First-principles data

| crystal | symmetry | case | method | result | lab value |
|---|---|---|---|---|---|
| B3 magnesia | - | - | r²SCAN | computed E_g (direct) 4.33 eV | MgO (magnesia, Fm-3m): band gap = 7.8 eV |
| CsSbSe2 | P-1 | - | r²SCAN | ε_elec from r2SCAN 5.78 | - |
| Sr2Zn2As3 | C2/m | - | r²SCAN | cell volume per atom 24.0 Å³ per atom | volume = 23.86 Å³/atom (173 K, diffraction) |
| BaSm2FeS5 | I4/mcm | anion: S | r²SCAN | ΔE_rxn for hydrolytic decomposition yielding H₂S -0.61 eV per H₂O | - |
| Sc₆Te₂Se | C2/m, no. 12 | - | r2SCAN+rVV10 | bulk modulus 76 GPa | - |
| SnBi₁₂O₂₀ | I23, no. 197 | - | r2SCAN for the defects, against the other code's G0W0 band edges | p-type limit of E_F − E_V(G0W0) 1.82 eV; n-type pinning energy below the G0W0 conduction band minimum 0.81 eV | - |
| Pt₃B | P6₃22, no. 182 | - | r²SCAN | shear modulus 33 GPa; modulus of elasticity 95 GPa | - |
| Ru3Os | P63/mmc | (0001) surface | RPBE | CO adsorption energy (RPBE) -1.895 eV | - |
| CrInMgSe₄ | Imma, no. 74 | - | HSE | computed bandgap energy 1.80 eV | - |
| Cu₃SrAs₂ | C2/m, no. 12 | - | r2SCAN+rVV10 | E_f -0.51 eV atom⁻¹ | - |
| In₂ZnSeS₃ | P1, no. 1 | - | r2SCAN+rVV10 | shear modulus 21 GPa; modulus of elasticity 53 GPa | - |
| CuHf₂As | P2₁/m, no. 11 | (1 1 1) slab | r2SCAN+rVV10 | electron work function 4.11 eV | - |
| Sc3In5O12 | Ia-3d | - | r²SCAN | net magnetization 0.00 μ_B/atom | - |
| MnFe3Al4 | Im-3m | - | GGA-PBEsol | density ρ 5.84 g/cm3; energy above the convex hull of competing phases 39 meV atom⁻¹; N(E_F) 0.79 per eV per atom | - |
| AlZn₅La₂ | Cmcm, no. 63 | - | r²SCAN | average energy of a set of vacancies 1.40 eV | - |
| La3YO6 | Ia-3 | - | HSE | computed E_g (direct) 4.80 eV; computed band gap in the presence of spin-orbit coupling 4.54 eV; density ρ 5.75 g/cm3; energy above the convex hull of competing phases 21 meV atom⁻¹ | - |